First-principles data

ordered In₀.₅Al₀.₅P₀.₅As₀.₅ in R3m | PBE0@PBE | computed minimum direct band gap: 2.148 eV
Sn₂PbBaO₆ in P4/mmm, +1% uniaxial strain along [001], other dimensions held | PBE0 | computed minimum direct band gap: 4.047 eV
Mn₂SrAs₂ in P-3m1, +1.6% biaxial strain in the (0001) plane | r²SCAN | computed minimum direct band gap: 1.343 eV
BiTlTe₂ in R-3m | PW91 | computed minimum direct band gap: 0.462 eV
wurtzite InP in P6₃mc | r2SCAN+D3(BJ) | computed minimum direct band gap: 1.167 eV; vs experimental value: InP (P63mc): band gap 1.42 eV (nanostructure, 300 K, photoluminescence)
KMgScN2 in P-4m2, +1.6% uniaxial strain along [001] | GW (G₀W₀@PBE) | computed minimum direct band gap: 3.356 eV
Y₃Si₆N₁₁ in P4bm, at 4.5 GPa | r²SCAN | computed minimum direct band gap: 3.558 eV
Na2CuP in Cmcm, +1.2% uniaxial strain along [100] | GLLB-SC | computed minimum direct band gap: 2.099 eV
Al₂GaAs₃ in P3m1, +2.4% biaxial strain in the (0001) plane, other dimensions held | PBE | computed minimum direct band gap: 0.514 eV
ordered In₀.₇₅Ga₀.₂₅P in P-43m, -3.6% uniaxial strain along [110], other dimensions held | GW (G₀W₀@PBE) | computed minimum direct band gap: 1.415 eV; vs experimental value: In0.75Ga0.25P (P63mc): band gap 1.6 eV (nanostructure, 10 K, photoluminescence assigned to band-to-band emission)
InS, 2D sheet | HSE06@PBE | computed minimum direct band gap: 2.854 eV
monoclinic ZrO2 in P21/c | LDA | computed minimum direct band gap: 3.523 eV; vs experimental value: smallest direct gap 5.3 eV (monoclinic, electron energy loss spectroscopy)
As₂S₂Te in I4₁md | rev-vdW-DF2 | computed minimum direct band gap: 1.302 eV
WS₂, 2D sheet, -0.8% biaxial strain in its plane | HSE06@PBE | computed minimum direct band gap: 2.447 eV
ordered SnGe₁.₅Si₀.₅N₄ in C2/m, +1.6% uniaxial strain along [100], other dimensions held | HSE06@PBE | computed minimum direct band gap: 2.046 eV
ordered Mg₀.₅Cd₀.₅Al₂O₄ in F-43m, on the lattice of MgZnAl4O8 | PBE | computed minimum direct band gap: 4.024 eV